Calculated properties

Compound  Symmetry  Case  Theory  Remark  Maximum zone-center phonon frequency (no LO-TO splitting) [cm⁻¹]  observed
Ni2PtAl3  Cmmm  -  hybrid DFT (HSE06)  without LO-TO splitting  355  -
Zr2RuIn  P4/mmm  lattice fixed to that of Zr2FeIn  hybrid DFT (HSE06)  doubtful: it relaxed to a cell whose proportions differ from the given one's by over 8%; without LO-TO splitting  210  -
cubic perovskite CsYbCl3  -  +0.8% uniaxial strain parallel to [110]  SG4  without LO-TO splitting  232  -
NaSc2BiO6  R3  at 16 gigapascals  revPBE0+SOC  without LO-TO splitting  724  -
A-type Y2O3  P-3m1  [0001]–[11-20] shear strain: +3.6%  r2SCAN+D3(BJ)  without LO-TO splitting  519  unstrained Y2O3 (Ia-3): highest zone-centre phonon 592 cm⁻¹ (powder, Raman)
Sn3ZnO4  Amm2  -1% biaxial strain in the (001) plane  r2SCAN+D3(BJ)  without LO-TO splitting  548  -
BaAg2Sn2  I4/mmm  -  HISS  without LO-TO splitting  163  -
LaInCN2O2  P3m1  on the lattice of LaYCN2O2  DFT (r2SCAN)  without LO-TO splitting  2068  -